Crystal  Symmetry  Case  lab value  Functional  Result
GaLiGe₂N₄  No. 82  -  -  HSE  computed least direct gap 3.81 eV
CdMg₃Po₄  No. 31  -  -  r2SCAN+rVV10  bulk modulus 34 GPa
Th₄Al₆La₃NaSi₆O₁₀  No. 160  (0001)-oriented surface  -  r²SCAN  surface energy 0.5 J/m²
FeCoB2  Pmn21  -  -  r²SCAN  net magnetic moment 0.3 μB per atom
copper magnesium oxide Cu₂MgO₄  No. 10  temperature: 300, mass of: Mg, mass: 68.0  -  Boltzmann equation in r2SCAN+U, with Mg's mass set to 68  share of the lattice thermal conductivity that is tunnelling between modes at 300 K by the Boltzmann equation in r2SCAN+U, with one element's mass changed 1.27 %; share of the heat-carrying phonons' scattering that is by four-phonon collisions at 300 K by the Boltzmann equation in r2SCAN+U, with one element's mass changed 9.3 %; free path beyond which half of the heat is carried at 300 K by the Boltzmann equation in r2SCAN+U, with one element's mass changed 31.1 nm; lattice thermal conductivity along a at 300 K by the Boltzmann equation in r2SCAN+U, with one element's mass changed 7.28 W/(m K); lattice thermal conductivity along b at 300 K by the Boltzmann equation in r2SCAN+U, with one element's mass changed 41.12 W/(m K); lattice thermal conductivity along c at 300 K by the Boltzmann equation in r2SCAN+U, with one element's mass changed 7.55 W/(m K)
hafnium aluminum silicide HfAl₂Si  No. 139  -  -  r²SCAN  root-mean-square Fermi velocity 6.92 10⁵ m/s; plasma frequency along a 5.02 eV; plasma frequency along b 5.02 eV; plasma frequency along c 5.78 eV
hafnium titanium niobium nitride Hf₃TiNbN₅  No. 8  -  -  r2SCAN with the coupling to phonons  Sommerfeld coefficient γ in r2SCAN 11.18 mJ/(mol K²)
silver palladium platinum sulfide Ag₂PdPtS₄  No. 12  -  -  HSE  formation energy -0.3 eV per atom
NaLa3O4  Pm-3m  -  -  r²SCAN  width of the clear window above the lowest plasmon 0.49 eV; width of the hyperbolic range of photon energy 0.00 eV; chroma C* 78; lightness L* 70; redness a* 21; yellowness b* 75
magnesium silver antimonide Mg₅Ag₂Sb₄  No. 111  (111)-oriented surface  -  r²SCAN  surface energy 0.4 J/m²
CaSO4  I41/amd  (100) surface  -  r²SCAN  surface energy 0.4 J/m²
MgNiSc6O12  R-3  temperature: 300  -  Boltzmann equation in r2SCAN  mean lattice thermal conductivity in r2SCAN at 300 K 17.7 W/(m K); lattice thermal conductivity in its worst direction at 300 K by the Boltzmann equation in r2SCAN 17.46 W/(m K); ratio of the best direction's lattice thermal conductivity to the worst's at 300 K by the Boltzmann equation in r2SCAN 1.04; mean width of the phonons, as a share of their frequency, at 300 K by the Boltzmann equation in r2SCAN 0.89 %; share of the lattice thermal conductivity that is tunnelling between modes at 300 K by the Boltzmann equation in r2SCAN 3.57 %
NiSn(BO3)2  R-3  -  -  r2SCAN+U  volume 9 Å³ per atom
LiBAs  No. 164  -  -  r²SCAN  bulk modulus 45 GPa
intermetallic MnAg₃  No. 123  (001)-oriented surface  -  r²SCAN  surface energy 1.1 J/m²
1T-PdS₂  No. 164  -  -  r²SCAN  net magnetic moment 0.0 μB per atom
BiNi₂Hf₂KSb₂  No. 156  -  -  r²SCAN  shear modulus 34 GPa; Young's modulus 86 GPa
zinc antimonide ZnSb₂  No. 92  -  -  r²SCAN  formation energy -0.1 eV per atom
copper gold oxide CuAu₃O₆  No. 1  -  -  HSE  computed band gap 1.9 eV
intermetallic Ba₃Pd₂Cu₂  No. 166  -  -  r2SCAN+rVV10  formation energy -0.3 eV per atom
magnesium arsenide MgAs₂  No. 98  -  -  HSE06 with spin-orbit coupling where it matters, averaged at 300 K, over all directions  mean hole mass in HSE06 0.41 mₑ
Sr2CaGa8  Immm  (112) surface  -  r²SCAN  surface energy 0.9 J/m²
CuNb3O8  Ibam  -  CuNb3O8 (P21/c): smallest direct gap = 1.45 eV (powder, optical absorption edge)  HSE  computed least direct gap 1.95 eV
sodium vanadium oxide Na₃V₅O₁₂  No. 230  -  -  r2SCAN+U  largest atomic moment 1.48 μB; magnetisation 0.20 T; lead of parallel spins over the best other order 4 meV per magnetic atom
intermetallic LiWRuRh  No. 216  -  -  HSE  volume 13 Å³ per atom
Sn₂HgCu₅Te₄Se₄  No. 111  -  -  r²SCAN  volume 26 Å³ per atom
intermetallic HfNb₄Mo  No. 51  -  -  r²SCAN  net magnetic moment 0.0 μB per atom
hafnium telluride HfTe  No. 187  (11-20)-oriented surface  -  r²SCAN  surface energy 1.1 J/m²
rubidium palladium telluride Rb₂PdTe  No. 63  -  -  HSE  volume 36 Å³ per atom
scandium zirconium nitride Sc₁₉Zr₈N₂₆  No. 225  -  -  r²SCAN  contrast of the reflectance between polarisations at 555 nm 0 points
Mg3VS4  P4/mmm  -  -  r2SCAN+rVV10  largest atomic moment 2.44 μB; magnetisation 0.00 T; lead of parallel spins over the best other order -92 meV per magnetic atom
hafnium oxide Hf₂O  No. 58  (110)-oriented surface  -  r²SCAN  surface energy 2.0 J/m²